Calculated properties

Q: What does HSE give for As substituting for Cu in NiAs-type CuSn (1 in 16)?
A: The ΔE_sub is 0.77 eV.

In experiments on WCuO4 (triclinic cuproscheelite, P-1), the ordered moment is 0.67 μB (for Cu).
Task: estimate the PBEsol+SOC result for monoclinic wolframite-type WCuO4 (remark: not the ground state).
Answer: density of states within about 0.4 eV of the Fermi energy 0.264 states/eV per atom, maximum local spin moment 0.588 μB and largest magnitude of the atomic orbital moment μL 0.048 μB

As measured, V2Ba3O8 (R-3m) has a band gap of 3.8 eV (powder, diffuse reflectance).
Q: What does B3LYP give for V2Ba3O8 (space group #166)?
A: The computed largest gap near EF is 5.681 eV and the computed highest occupied to lowest unoccupied eigenvalue gap is 5.681 eV.

Task: estimate the WC result for Ga6RhSr2 (space group #164) (remark: doubtful: it includes the strain energy of another functional's geometry).
Answer: ΔHf -0.52 eV/atom

Q: What does r²SCAN give for InPd6Fe (space group #123)?
A: The density of states within about 0.4 eV of the Fermi energy is 0.650 states/eV per atom, the spin polarisation of the electronic states near the Fermi level is -17.57 % and the maximum local spin moment is 3.602 μB.

Task: estimate the r²SCAN+rVV10 result for a (001)-oriented surface of ordered Hf0.5Ti0.5N (space group #141) (4.4 Å film).
Answer: workfunction 2.78 eV

Q: What does r²SCAN+rVV10 give for CaNbIr2Al (space group I-4m2)?
A: The density of states within about 0.2 eV of the Fermi energy is 0.763 states/eV per atom.

Task: estimate the GGA-PBEsol result for a (100)-oriented surface of Ga3CuEu (space group #107) (6.3 Å film) (remark: not the ground state; doubtful).
Answer: density of states within about 0.2 eV of the Fermi energy 0.977 states/eV per atom

Task: estimate the PBE0 result for As substituting for S in Hg3STe2 (space group #119) (1 in 5) (remark: doubtful).
Answer: computed largest gap near EF 0.591 eV, computed highest occupied to lowest unoccupied eigenvalue gap 0.591 eV and net spin magnetic moment per cell 3 μB

Task: estimate the HSE result for Pd3Pt (space group #187).
Answer: density of states within about 0.2 eV of the Fermi energy 1.358 states/eV per atom and mean Fermi speed 3.549 10⁵ m/s

Q: What does GGA-PBEsol give for a neutral Hf-site vacancy (site 2 of 3) in TiHf2N2O3 (space group #38) (48-atom cell, from the pure elements)?
A: The energy of formation is 13.21 eV.

Task: estimate the DFT-LDA result for a (11-20)-oriented surface of Al3AgNi (space group #160) (5.7 Å film) (remark: doubtful: it includes the strain energy of another functional's geometry).
Answer: specific surface energy 1.36 J/m^2

Q: What does HSE give for Cu3NiPt2 (space group #141) (remark: doubtful: it includes the strain energy of another functional's geometry)?
A: The ΔHf is -0.08 eV/atom.

Task: estimate the GGA-PBEsol result for Pd3Pt2Fe4 (space group #12).
Answer: average volume per atom 13.5 Å^3/atom

Task: estimate the SCAN+rVV10 result for As substituting for Cu (site 1 of 2) in kesterite-type SnZnCu2Se4 (1 in 8).
Answer: computed highest occupied to lowest unoccupied eigenvalue gap 0.000 eV

In the lab, CsO2 (I4/mmm) shows a volume of 24.55 Å³/atom (diffraction).
Task: estimate the CHGNet 0.3.0 (machine-learned potential) result for tetragonal CsO2 (space group I4/mmm).
Answer: average volume per atom 25.5 Å^3/atom

Task: estimate the r²SCAN result for a neutral Ti-on-Ta antisite in TaTi2HfN4 (space group #25) (32-atom cell).
Answer: density of states within about 0.4 eV of the Fermi energy 0.389 states/eV per atom

Q: What does r²SCAN give for Ga substituting for In in BiInO3 (space group R3c) (1 in 8)?
A: The ΔE_sub is -0.32 eV.

Task: estimate the HSE result for a (010)-oriented surface of ordered In0.5Ga0.5As (space group #38) (8.2 Å film) (remark: doubtful: it includes the strain energy of another functional's geometry).
Answer: specific surface energy 0.34 J/m^2

Task: estimate the GGA-PBEsol result for a (110)-oriented surface of Au2Ni (space group #139) (6.0 Å film) (remark: doubtful).
Answer: density of states within about 0.2 eV of the Fermi energy 1.463 states/eV per atom

Task: estimate the WC result for the (11-20) surface of Ba3Ca (space group P-6m2) (6.3 Å film) (remark: doubtful: it includes the strain energy of another functional's geometry).
Answer: specific surface energy 0.41 J/m^2

Q: What does r²SCAN give for a neutral Ru-site vacancy in In2Ru2LaB (space group #123) (24-atom cell, from the pure elements)?
A: The energy of formation is 1.82 eV.

Q: What does PET-OMat-S (machine-learned potential) give for a neutral native Pt interstitial in ordered PtSe1.6Te0.4 (space group #164) (45-atom cell, from the pure elements) (remark: doubtful: it includes the strain energy of another functional's geometry)?
A: The energy of formation is 1.39 eV.

Q: What does r²SCAN give for W substituting for Hg in SnHgCu2Te4 (space group #121) (1 in 4) (remark: doubtful: the moment doesn't fit the electron count, so bands are partly filled on this k-mesh)?
A: The net spin magnetic moment per cell is 1.272 μB and the maximum local spin moment is 0.841 μB.